{"compound": "ScSb3Se4Te2", "system": "sheet, +3% uniaxial strain in its plane, at right angles to a shortest lattice vector", "method": "GGA-PBEsol", "remark": "doubtful", "E_vac − E_CBM [eV]": 4.9}
{"compound": "BaPbSn2O6", "space_group": "Amm2, No. 38", "method": "r²SCAN", "calculated minimum vertical band gap [eV]": 1.960}
{"compound": "BaIn6Sn2", "space_group": "P4/mmm, No. 123", "method": "GGA-PBEsol", "formation enthalpy [eV/atom]": -0.2}
{"compound": "Cd3PbS2Te2", "space_group": "Pm, No. 6", "system": "on the lattice of Cd3HgS2Te2", "method": "HSE", "calculated minimum vertical band gap [eV]": 1.589}
{"compound": "CdSc2CSn", "space_group": "P4/mmm, No. 123", "method": "GGA-PBEsol", "DOS near EF (about ±0.2 eV) [states/eV per atom]": 0.274, "modulus of rigidity (Hill average) [GPa]": 64.70, "aggregate Young's modulus Y (VRH) [GPa]": 159.7, "elastic tensor component C11 [GPa]": 209.6, "elastic tensor component C12 [GPa]": 43.55, "elastic tensor component C13 [GPa]": 54.78}
{"compound": "Ir2Ni", "space_group": "P-3m1, No. 164", "method": "HSE", "DOS near EF (about ±0.2 eV) [states/eV per atom]": 0.749, "Fermi velocity averaged over the Fermi surface [10⁵ m/s]": 6.110}
{"compound": "SrHfFe4Ge4", "space_group": "C2/m", "method": "DFT-LDA", "DOS near EF (about ±0.2 eV) [states/eV per atom]": 0.711, "electron spin polarization in an energy window around EF [%]": -6.29, "maximum local spin moment [μB]": 1.741}
{"compound": "HfTi2Se6", "space_group": "C2/m, No. 12", "system": "-0.8% biaxial strain in the (001) plane", "method": "r²SCAN", "atomic volume [Å^3/atom]": 24}
{"compound": "Hg2GeSiP4", "space_group": "I-4", "method": "r²SCAN", "bulk modulus B0 [GPa]": 80}
{"compound": "TiRh4In3", "space_group": "I4/mmm, No. 139", "method": "GGA-PBEsol", "atomic volume [Å^3/atom]": 16}
{"compound": "SnAu", "space_group": "R-3m, No. 166", "method": "RPA@r²SCAN", "remark": "doubtful: it includes the strain energy of another functional's geometry", "formation enthalpy [eV/atom]": -0.1, "measured": "SnAu (P63/mmc): formation enthalpy = -30.5 kJ/mol (at 273 K, by metal solution calorimetry)"}
{"compound": "Ti3VCrN5", "space_group": "R3m, No. 160", "method": "GGA-PBEsol", "formation enthalpy [eV/atom]": -1.5}
{"compound": "MnFe9CoPt", "space_group": "I4/mmm, No. 139", "system": "I4/mmm order with 100% unlike pairs", "method": "PBEsol+DMFT", "highest long-lived on-site d-electron moment in the paramagnetic (PM) phase [μB]": 2.861, "instantaneous d-shell moment (maximum over sites) [μB]": 3.245}
{"compound": "SrZnSi2O6", "space_group": "R-3, No. 148", "method": "DFT-LDA", "electron effective mass [m0]": 0.52}
{"compound": "wurtzite-derived Zn2PN3", "system": "-1% biaxial strain in the (001) plane", "method": "HSE06+BSE", "BSE refractive index at 589 nm": 2.255}
{"compound": "Zn3Sb2", "space_group": "C2/m, No. 12", "system": "+1.2% biaxial strain in the (010) plane", "method": "r²SCAN", "E_strain [meV per atom]": 1.755, "average in-plane stress (tensile positive) [GPa]": 1.042}
{"compound": "Ta4RhAl", "space_group": "I422, No. 97", "method": "MACE-MPA-0 (machine-learned potential)", "remark": "without LO-TO splitting", "maximum zone-center phonon frequency (no LO-TO splitting) [cm^-1]": 359}
{"compound": "Ba4PtAu", "space_group": "C2/m, No. 12", "method": "DFT-LDA", "atomic volume [Å^3/atom]": 41}
{"compound": "AmOCl", "space_group": "P4/nmm, No. 129", "system": "+0.75% uniaxial strain along [110]", "method": "PBEsol+SOC", "remark": "doubtful", "DOS near EF (about ±0.2 eV) [states/eV per atom]": 1.558}
{"compound": "C12H12Br4CuN2", "space_group": "P-1, No. 2", "system": "+0.8% biaxial strain in the (100) plane", "method": "r²SCAN+rVV10", "atomic volume [Å^3/atom]": 12, "measured": "unstrained C12H12Br4CuN2 (P-1): volume = 12.62 Å³/atom (120 K, diffraction)"}
{"compound": "V4Mn", "space_group": "R-3m, No. 166", "method": "RPA@r²SCAN", "formation enthalpy [eV/atom]": -0.1}
{"compound": "BeCd2SSe2", "space_group": "Imm2, No. 44", "system": "on the lattice of BeZn2SSe2", "method": "HSE", "calculated energy gap [eV]": 2.6}
{"compound": "Mg2HfO4", "space_group": "C2/m, No. 12", "method": "mTASK", "electron effective mass [m0]": 1.01}
{"compound": "Bi2MoO6", "space_group": "Aea2, No. 41", "method": "GGA-PBEsol", "hole conductivity effective mass (directional harmonic mean) [m0]": 2.368}